With r2SCAN meta-GGA, we obtain for In₃GaSb₃As (Pmm2, no. 25) (remark: without LO-TO splitting) a highest optical phonon frequency at Γ of 217 cm^-1.

Calculations on Ga4AlAsBi4 (R3m) with HSE06 hybrid DFT (remark: doubtful: it includes the strain energy of another functional's geometry) yield an enthalpy of formation of -0.08 eV atom⁻¹.

With HSE06 hybrid DFT, we obtain for CsRbLi₄P₂ (cesium rubidium lithium phosphide) (Pmm2, no. 25) a max. Γ phonon freq. (computed cell) of 471.2 cm^-1.

Calculations on δ-TaNO with r2SCAN+rVV10 yield a cell volume per atom of 13.0 Å³/atom. Experimentally, TaNO (P21/c) has a volume of 10.76 Å³/atom (diffraction).

With DFT (PBEsol), we obtain for AuGaS₂ (gold gallium sulfide) (Cc, no. 9) a cell volume per atom of 20.9 Å³/atom.

With LAK, we obtain for Ta2NbN3 (Amm2) an electronic DOS in a window of about ±0.2 eV centered on the Fermi energy of 0.028 states/eV per atom.

With HSE06 hybrid DFT, we obtain for CsLaIn₂Br₆ (cesium lanthanum indium bromide) (R3, no. 146) a theoretical direct band gap of 4.027 eV.

Calculations on delafossite CuScO₂ (R-3m, no. 166) (-0.8% uniaxial strain along [1-100]) with r2SCAN meta-GGA yield a cell volume per atom of 12.7 Å³/atom. As measured, unstrained CuScO2 (R-3m) has a volume of 12.75 Å³/atom (diffraction).